DFT results

Crystal  Space group  experiment  Method  Remark  Result
β-K2Te2  -  -  r²SCAN+rVV10  -  occupation n_3p per K atom 6.0; K 3p-band center vs. VBM (occupied states) -13.95 eV; occupation n_5s per Te atom 1.8; Te 5s-band center vs. VBM (occupied states) -10.23 eV; occupation n_5p per Te atom 4.8; Te 5p-band center vs. VBM (occupied states) -1.67 eV
B2GaRh2  I4/mmm  -  r²SCAN  -  reflectivity (450 nm) 42 %; reflectivity (550 nm) 31 %; reflectivity (633 nm) 34 %; reflectivity (650 nm) 35 %
La2Sn4Zr3  P2_1/c  -  r²SCAN  -  DOS at E_F 0.68 per eV per atom
Ba2PtBiN  P4/mmm  -  HSE06  -  theoretical fundamental gap including spin–orbit effects 0.00 eV
CNiSiY  P4/nmm  -  r²SCAN  -  E_f -0.64 eV per atom
AlIn3La12  P4/mmm  -  r²SCAN  -  occupation n_5p per In atom 2.1; barycentre of the filled part of the In 5p band referenced to the Fermi energy -1.20 eV; occupation n_3p per Al atom 2.1; barycentre of the filled part of the Al 3p band referenced to the Fermi energy -1.18 eV
CLa6NSn2  Fm-3m  -  r²SCAN  -  Drude plasma frequency 3.57 eV; RMS Fermi velocity 4.95 ×10⁵ m/s; bulk resistivity × electron mean free path 19.4 ×10⁻¹⁶ Ω m²
CuGd2RbSe4  Cmcm  volume = 26.63 Å³/atom (diffraction)  r²SCAN+rVV10  -  volume per atom 26.4 Å³ per atom
As2Cu4O9  P-1  -  r²SCAN  -  hole effective mass at 9° from [101] 7.9 m_0; hole effective mass at 15° from [11−1] 18 m_0
Ir3Mn  Pmmn  -  r²SCAN  -  mean net atomic charge of Mn from Bader analysis 0.98 e; mean net atomic charge of Ir from Bader analysis -0.33 e
B2GeRh9Y3  P-3m1  -  r²SCAN  -  mean Y Bader volume 14.2 Å3; mean Rh Bader volume 18.8 Å3; mean Ge Bader volume 12.5 Å3; mean B Bader volume 6.1 Å3
Ba4O12Ti3Zr  I4mm  -  r²SCAN  -  splitting of the top two valence bands 0.10 eV
CrNa4S8Ti3  R3m  -  r²SCAN  -  m_e* 0.88 m_0
Fe3Ga2Mn3  Pmmm  -  r²SCAN  -  volume per atom 13.1 Å³ per atom
Br8Ca3Na2  C2/m  -  r²SCAN+rVV10  -  m_e* 0.42 m_0
BaGe4Rh6  P-6m2  -  r²SCAN  -  mean net atomic charge of Ba from Bader analysis 1.19 e; mean net atomic charge of Rh from Bader analysis -0.38 e; mean net atomic charge of Ge from Bader analysis 0.27 e
Pd2Y4Zn5  P2/m  -  r²SCAN  -  volume-normalised absorption cross-section of a small spherical particle in water over 400–700 nm 25 μm²/μm³; volume-normalised absorption cross-section of a small spherical particle in water over 700–1350 nm 5.0 μm²/μm³
Cl6K2Pu  C2/m  -  r²SCAN+U  -  mean net atomic charge of K from Bader analysis 0.89 e; mean net atomic charge of Pu from Bader analysis 2.27 e; mean net atomic charge of Cl from Bader analysis -0.68 e
O12RhY6  R-3  -  r²SCAN  -  theoretical smallest valence-to-conduction band separation at the same k-point 0.68 eV
AuBaPdSn2  P4/nmm  -  r²SCAN  -  zz component of the Ba electric-field-gradient tensor in its principal axis system 1.61 ×10²¹ V/m²; electric field gradient asymmetry η at the barium nucleus 0.00; modulus of the barium nuclear quadrupole coupling e²Qq/h 9.16 MHz; highest-frequency Ba NQR line 4.58 MHz; zz component of the Pd electric-field-gradient tensor in its principal axis system 5.51 ×10²¹ V/m²; electric field gradient asymmetry η at the palladium nucleus 0.00
AuNb4Ta5  P4/mmm  -  r²SCAN  metallic, and in good metals electrons carry most of the heat  Pugh's ratio B/G 3.72; speed of sound (longitudinal) 4.39 km s⁻¹; sound velocity v_T (shear mode) 1.95 km s⁻¹; v_m 2.20 km s⁻¹; Debye characteristic temperature 250 K; theoretical minimum κ_L 0.67 W/m-K
C4H8CuF2N2O2  P2_1/c  -  r²SCAN+rVV10  -  mean net atomic charge of N from Bader analysis -1.29 e; mean net atomic charge of H from Bader analysis 0.38 e; mean net atomic charge of Cu from Bader analysis 1.33 e; mean net atomic charge of C from Bader analysis 0.55 e; mean net atomic charge of O from Bader analysis -1.24 e; mean net atomic charge of F from Bader analysis -0.77 e
FePt2Zr  I4/mmm  -  r²SCAN  -  Re ε_r at 633 nm wavelength 5.5; ε″(633 nm) 29
O12Rb4SnU3  Im-3m  -  r²SCAN  -  occupation n_4p per Rb atom 5.9; Rb 4p-band center vs. VBM (occupied states) -10.03 eV; occupation n_6d per U atom 1.8; U 6d-band center vs. VBM (occupied states) -3.99 eV; occupation n_5f per U atom 2.5; U 5f-band center vs. VBM (occupied states) -2.84 eV
minrecordite C2CaO6Zn  -  -  r²SCAN  -  in-plane (ab) hole effective mass 2.1 m_0; hole effective mass along the c axis 6.4 m_0
Ag4BaGe2  Cmmm  -  r²SCAN  -  hyperbolic bandwidth 0.00 eV; ⟨ε_2^inter⟩ (800–2500 nm) 26
SrLaCuTeS2  Cmcm  -  r²SCAN+rVV10 shifted to the HSE06 gap  -  n (E ∥ a, λ = 589 nm) 2.75; n_b(589 nm) 2.63; index of refraction for c-polarized light (589 nm) 2.76
Sr2NiIr3Ge4  P-4m2  -  r²SCAN  -  net magnetization 0.033 T; spin polarization at the Fermi level -3 %
AuCa8Sb5  I-4  -  r²SCAN shifted to the HSE06 gap + spin-orbit coupling  -  index of refraction at 589 nm for light polarized perpendicular to the c-axis 3.87; index of refraction for c-polarized light (589 nm) 3.64
Mo14NbV  Cmmm  -  r²SCAN  -  product of resistivity and electron mean free path along the least favourable axis 8.36 ×10⁻¹⁶ Ω m²
LaAg5Al7  Imm2  -  r²SCAN  -  elastic constant C44 51.2 GPa; elastic constant C55 56.3 GPa; elastic constant C66 55.0 GPa
Ba2H6LiTc  P-3m1  -  r²SCAN  -  E_hull 0.0 meV atom⁻¹; cohesive energy (E_coh) 3.15 eV per atom; D_calc 4.80 g cm⁻³